First-principles data

## tetragonal CsTa₂₅Te₆Se₄ (P4)
r²SCAN+rVV10 results
bulk modulus: 42 GPa

## tetragonal Co₃Cu₄ (I4/mmm)
r²SCAN results
density: 9.13 g/cm³
energy above competing phases: 53 meV/atom
cohesive energy: 4.20 eV/atom
states at Fermi level: 0.47 per eV per atom

## hexagonal Hf₁₅MoC₁₆ (P6₃/mmc)
r²SCAN results
calculated band gap: 0.00 eV

## tetragonal Ca₂GaPN₄ (I4̄)
r²SCAN results
volume: 12.4 Å³/atom

## tetragonal lithium yttrium tetrafluoride
r²SCAN results
shear modulus: 34 GPa
Young's modulus: 90 GPa
measured: shear modulus = 32 GPa, Young's modulus = 92 GPa (Voigt average of ultrasonic elastic constants)

## monoclinic Zn₁₅Ni₁₃Co₂O₃₀(OH)₂ (Cm)
r²SCAN+U results
energy of formation: -1.37 eV/atom

## CaMn2B2C (I4/mmm)
r²SCAN results
largest atomic moment: 3.30 μB
magnetisation: 0.00 T
size of the spin polarisation at Fermi level: 0.00 %
lead of parallel spins over the best other order: -66.1 meV per magnetic atom

## monoclinic InAl₃BN₅ (P2₁)
HSE results
calculated least direct gap: 4.46 eV
calculated band gap with spin-orbit coupling: 4.46 eV
density: 4.54 g/cm³
energy above competing phases: 187 meV/atom

## orthorhombic NaSrPd₄Si₄ (Cmmm)
r²SCAN results
density: 6.05 g/cm³
energy above competing phases: 32 meV/atom
cohesive energy: 4.41 eV/atom
states at Fermi level: 0.49 per eV per atom

## BaMg3Ga2Ge2O10Cl2 (C2), carriers: electrons
HSE results
least vertical distance from the electrons' band to the next, near its edge, in HSE06, up to 5 eV: 1.43 eV

## CsBO2 (R-3m)
r²SCAN+rVV10 results
density: 3.66 g/cm³
cohesive energy: 5.46 eV/atom
measured: CsBO2 (cubic): density = 3.7 g/cm³ (approximate)

## monoclinic K₃NaMg₆Sn₂O₁₂ (C2/m)
G0W0 from r²SCAN results
calculated band gap by G0W0: 6.25 eV